Simulation summary

compound & space group & case & functional & result & experiment \\
\hline
Pt$_{2}$GeSi & No. 26 & - & DFT (PBE) & cell parameter a 3.700 Å; b-axis length 6.083 Å; lattice parameter c 5.744 Å; density 12.61 g/cm^3; ⟨d$_{NN}$⟩ 2.449 Å & - \\
scandium orthotantalate & No. 109 & - & DFT (PBE) & cell parameter a 6.795 Å; lattice parameter c 6.327 Å; density 6.591 g/cm^3; ⟨d$_{NN}$⟩ 1.998 Å & - \\
SrNi$_{2}$P$_{2}$ & No. 71 & - & DFT (PBE) & cell parameter a 3.936 Å; b-axis length 10.60 Å; lattice parameter c 11.85 Å & a = 3.951, b = 11.853, c = 10.432 Å (X-ray diffraction, on the paper's own axes) \\
praseodymium & No. 225 & - & DFT (PBEsol) & cell parameter a 4.494 Å; density 10.31 g/cm^3; ⟨d$_{NN}$⟩ 3.177 Å & Pr (hcp, P63/mmc): density = 6.779 g/cm³ (293 K, X-ray) \\
Al3NP2 & C222 & +1% uniaxial strain along [100] & DFT (PBEsol) & cell parameter a 5.144 Å; b-axis length 15.12 Å; lattice parameter c 5.091 Å; density 2.633 g/cm^3; ⟨d$_{NN}$⟩ 2.097 Å; shortest P nearest-neighbour distance 2.301 Å & - \\
RuPtS4 & Cmmm & - & DFT (PBEsol) & cell parameter a 7.500 Å; b-axis length 7.549 Å; lattice parameter c 3.708 Å; density 6.714 g/cm^3; ⟨d$_{NN}$⟩ 2.316 Å; shortest Ru nearest-neighbour distance 2.300 Å & - \\
CdAgCu & Imma & -2% biaxial strain in the (010) plane & DFT (PBEsol) & cell parameter a 4.859 Å; b-axis length 5.671 Å; lattice parameter c 7.025 Å; density 9.739 g/cm^3; ⟨d$_{NN}$⟩ 2.616 Å; shortest Cd nearest-neighbour distance 2.856 Å & - \\
Co$_{4}$InBi & No. 187 & at 3 gigapascals & DFT (PBEsol) & cell parameter a 4.287 Å; lattice parameter c 5.163 Å; density 11.31 g/cm^3; ⟨d$_{NN}$⟩ 2.464 Å; shortest Co nearest-neighbour distance 2.443 Å; maximum first-shell bond length around cobalt 2.824 Å & - \\
corundum-type dirhodium trioxide & - & +2% (0001) biaxial strain & DFT (PBE) & cell parameter a 5.279 Å; lattice parameter c 13.69 Å; density 7.655 g/cm^3; ⟨d$_{NN}$⟩ 2.067 Å; shortest O nearest-neighbour distance 2.067 Å; maximum first-shell bond length around oxygen 2.092 Å & unstrained Rh2O3 (D5_1 type (corundum), R-3c): a = 5.11, c = 13.83 Å; unstrained Rh2O3 (hexagonal, R-3c): density = 8.2 g/cm³ (298 K) \\
BaFe$_{9}$P$_{5}$ & No. 194 & - & DFT (PBE) & cell parameter a 6.738 Å; lattice parameter c 10.09 Å & - \\
WMoS$_{4}$ & - & two-dimensional structure, uniaxial strain ε$_{yy}$ = +1.5%, y in-plane and ⊥ shortest lattice vector & DFT (PBEsol) & cell parameter a 3.134 Å; b-axis length 5.527 Å; ⟨d$_{NN}$⟩ 2.395 Å; vertical distance between the top and bottom atoms 3.112 Å; shortest S nearest-neighbour distance 2.393 Å; maximum first-shell bond length around sulfur 2.411 Å & - \\
Ga$_{2}$AlP$_{3}$ & No. 156 & +2% (0001) biaxial strain & DFT (PBEsol) & cell parameter a 3.930 Å; lattice parameter c 9.346 Å; density 3.446 g/cm^3; ⟨d$_{NN}$⟩ 2.363 Å; shortest P nearest-neighbour distance 2.356 Å; maximum first-shell bond length around phosphorus 2.391 Å & - \\
ZrTi$_{3}$Si$_{4}$ & No. 6 & +0.75% (001) biaxial strain & DFT (PBEsol) & cell parameter a 5.094 Å; b-axis length 3.688 Å; lattice parameter c 6.554 Å; density 4.682 g/cm^3; ⟨d$_{NN}$⟩ 2.508 Å; shortest Si nearest-neighbour distance 2.411 Å & - \\
Ga7P4As2Sb & R3m & +0.75% uniaxial strain along [0001] & DFT (PBE) & cell parameter a 4.008 Å; lattice parameter c 69.46 Å; density 4.556 g/cm^3; ⟨d$_{NN}$⟩ 2.428 Å; shortest Sb nearest-neighbour distance 2.574 Å; maximum first-shell bond length around antimony 2.691 Å & - \\
ZrGe$_{3}$O$_{8}$ & No. 21 & -3% (100) biaxial strain & DFT (PBEsol) & cell parameter a 5.513 Å; b-axis length 9.305 Å; lattice parameter c 5.201 Å; density 5.442 g/cm^3; ⟨d$_{NN}$⟩ 1.900 Å; shortest Zr nearest-neighbour distance 2.030 Å & - \\
delta-AuSn & P63/mmc & - & DFT (PBEsol) & cell parameter a 4.328 Å; lattice parameter c 5.560 Å; density 11.63 g/cm^3; ⟨d$_{NN}$⟩ 2.820 Å & a = 4.323, c = 5.523 Å (NiAs (B8) type, powder, X-ray diffraction), density = 11.74 g/cm³ (δ, NiAs type) \\
TiTaC$_{2}$ & No. 166 & - & DFT (PBEsol) & cell parameter a 3.099 Å; lattice parameter c 30.22 Å; density 10.02 g/cm^3; ⟨d$_{NN}$⟩ 2.181 Å; shortest Ta nearest-neighbour distance 2.192 Å; maximum first-shell bond length around tantalum 2.215 Å & - \\
BaCaSn$_{2}$O$_{6}$ & No. 123 & - & DFT (PBEsol) & cell parameter a 4.080 Å; lattice parameter c 8.149 Å; density 6.253 g/cm^3; ⟨d$_{NN}$⟩ 2.194 Å & - \\
Na5H7Se4O18 & P-1 & +1.2% biaxial strain in the (010) plane & DFT (r2SCAN) & cell parameter a 5.994 Å; b-axis length 7.189 Å; lattice parameter c 9.952 Å; density 2.998 g/cm^3; ⟨d$_{NN}$⟩ 1.506 Å; shortest Na nearest-neighbour distance 2.264 Å & Na5H7Se4O18 (P-1): a = 5.954 Å (diffraction, on the paper's own axes) \\
Al$_{2}$PAs & No. 160 & - & DFT (PBE) & cell parameter a 3.971 Å; lattice parameter c 19.46 Å; density 2.995 g/cm^3; ⟨d$_{NN}$⟩ 2.410 Å; shortest P nearest-neighbour distance 2.386 Å; maximum first-shell bond length around phosphorus 2.414 Å & - \\
TaNbW2C4 & P2/m & - & DFT (r2SCAN) & cell parameter a 5.404 Å; b-axis length 3.128 Å; lattice parameter c 5.414 Å; density 13.27 g/cm^3; ⟨d$_{NN}$⟩ 2.199 Å; lattice angle β of the conventional cell 109.5 degrees & - \\
CoAgSi$_{2}$ & No. 31 & - & DFT (PBEsol) & cell parameter a 3.302 Å; b-axis length 5.555 Å; lattice parameter c 5.993 Å; density 6.736 g/cm^3; ⟨d$_{NN}$⟩ 2.328 Å; shortest Ag nearest-neighbour distance 2.376 Å & - \\
TeMoO$_{6}$ & No. 123 & at 2.5 gigapascals & DFT (r2SCAN) & cell parameter a 3.758 Å; lattice parameter c 7.510 Å; density 5.003 g/cm^3; ⟨d$_{NN}$⟩ 1.877 Å; average distance from the Te site to its 6 nearest neighbors 1.877 Å & - \\
Al$_6$GaInN$_8$ & Pm & +1.2% [010] uniaxial strain & DFT (PBEsol) & cell parameter a 5.477 Å; b-axis length 3.203 Å; lattice parameter c 10.23 Å; density 4.243 g/cm^3; ⟨d$_{NN}$⟩ 1.909 Å; shortest N nearest-neighbour distance 1.838 Å & - \\